compound  space group  system  functional  remark  result  experiment
W₂Nb₂S₅Se₃  No. 156  bismuth at the sulfur position (BiS) (site 1 of 5), sublattice concentration 1/15  PBE+D3(BJ)  -  density of states N(E) averaged over approximately E_F ± 0.4 eV 0.326 states/eV per atom  -
GaLu₂Mg  No. 225  (1 1 0) facet, thickness t = 5.0 Å  DFT (PBEsol)  -  density of states N(E) averaged over approximately E_F ± 0.2 eV 0.948 states/eV per atom  -
AlIn2Ga3As6  P31m  (10-10) surface, 6.1 Å film  PBEsol+D3(BJ)  -  valence band maximum below the vacuum level 5.20 eV  -
SnTiO₄  No. 119  tantalum at the tin position (TaSn), sublattice concentration 1/5  DFT (PBE)  -  energy of substitution -3.78 eV  -
ZrSSe  No. 156  -  SevenNet-l3i5 (machine-learned potential)  doubtful: it includes the strain energy of another functional's geometry  formation energy from the elements -1.41 eV per atom  -
WSSe  No. 156  nanosheet, 2-layer slab  DFT (r2SCAN)  doubtful  valence band maximum below the vacuum level 5.83 eV  -
double perovskite WZnBa₂O₆  -  -  hybrid DFT (HSE06)  -  computed energy band gap 4.04 eV  -
cubic Na₃SbSe₄  -  -  DFT (PBE)  -  V/N 27.1 Å^3/atom  volume = 26.38 Å³/atom (diffraction)
Zn₂SrAs₂  No. 164  (112̄0) facet, thickness t = 8.5 Å  DFT (PBE)  -  specific surface energy 0.53 J/m²  -
VHfO₄  -  thin film exposing the (110) face, thickness ≈ 7 Å, indexed as {100} in the underlying tetragonal cell, Se substituted for the outermost O  hybrid DFT (HSE06)  doubtful: this k-mesh is coarse for a metal  WF 6.10 eV  -
Cu₂Pt  No. 139  -  MEAM (force field)  doubtful: it relaxed to a cell whose proportions differ from the given one's by over 8%  V/N 13.0 Å^3/atom  -
TaVC₂  No. 166  niobium at the tantalum position (Nb_Ta), sublattice concentration 1/7  DFT (LDA)  -  length of lattice vector a 3.030 Å; c-axis lattice parameter 14.65 Å; average of the 6 shortest interatomic distances from the doping site 2.178 Å; change in average atomic volume 0.018 %  -
ZnMg₂O₃  No. 12  (1 0 0) facet, thickness t = 12.8 Å  PET-OMAD-S (machine-learned potential)  -  specific surface energy 0.84 J/m²  -
rutile VO2  P42/mnm  (001) surface, 4.1 Å film  revPBE  doubtful: it includes the strain energy of another functional's geometry  specific surface energy 1.21 J/m²  -
TaHf  No. 166  (112̄0) facet, thickness t = 10.6 Å  PET-MAD-S 1.6 (machine-learned potential)  -  specific surface energy 2.14 J/m²  -
epsilon-Fe  -  (101̄1) facet, thickness t = 5.6 Å  MEAM (force field)  -  specific surface energy 2.28 J/m²  Fe (Im-3m): mean surface energy = 1.95 J/m² (in ultra high vacuum or helium)
HfSe₂  No. 164  phosphorus at the selenium position (PSe), 12.5% P doping, -1% biaxial strain in the (0001) plane  PBE+D3(BJ)  -  computed E_LUMO − E_HOMO 0.000 eV  -
3R-CaSi₂  No. 166  -  DFT (r2SCAN)  doubtful: it includes the strain energy of another functional's geometry  formation energy from the elements -0.42 eV per atom  CaSi2 (C12, R-3m): formation enthalpy = -151 kJ/mol (298 K)
Zn₃Cd₂MgO₆  No. 5  antimony at the cadmium position (SbCd), 12.5% Sb-doped  DFT (r2SCAN)  -  computed largest energy gap near the Fermi level 0.933 eV; computed E_LUMO − E_HOMO 0.000 eV  -
Al₂Ga₂InP₅  No. 44  -  DFT (LDA)  -  electron effective mass m* 0.34 m_e  -
HfTiN2  P4/mmm  (110) surface, 8.7 Å film  DFT (PBEsol)  -  WF 2.17 eV  -
Zn₃CdO₄  No. 156  neutral cadmium vacancy (VCd), 32-atom supercell, referenced to the pure elements  SevenNet-0 (machine-learned potential)  -  ΔE_f 4.15 eV  -
NiCoSi₄  No. 166  (112̄0) facet, thickness t = 5.7 Å  DFT (PBEsol)  -  specific surface energy 1.85 J/m²  -
BaSr2Ti3O9  P-3m1  Ru substituting for Ti (site 2 of 2), 1 in 6  r²SCAN+rVV10  doubtful  total magnetization of the cell 2 Bohr magnetons; maximum atom-resolved spin moment 1.115 Bohr magnetons  -